Computed values

TaHfC₂ in P4/mmm, tetragonal / DFT (PBEsol) / elastic Debye temperature 574.8 K
Al₂NP in R3m, rhombohedral / PBE+D3(BJ) / bulk modulus 115 GPa
Ta in Im-3m, -0.5% biaxial strain in the (001) plane / DFT (PBE) / resistivity times mean free path, ρλ (in the basal plane) 4.078 10⁻¹⁶ Ω m² / resistivity times mean free path, ρλ (along c) 4.199 10⁻¹⁶ Ω m²
w-BN in P6₃mc, hexagonal, at 6 GPa / PET-MAD-S 1.6 (machine-learned potential) / volume 5.8 Å³ per atom; vs measured: BN (F-43m) at ambient pressure: volume 5.91 Å³/atom (diffraction)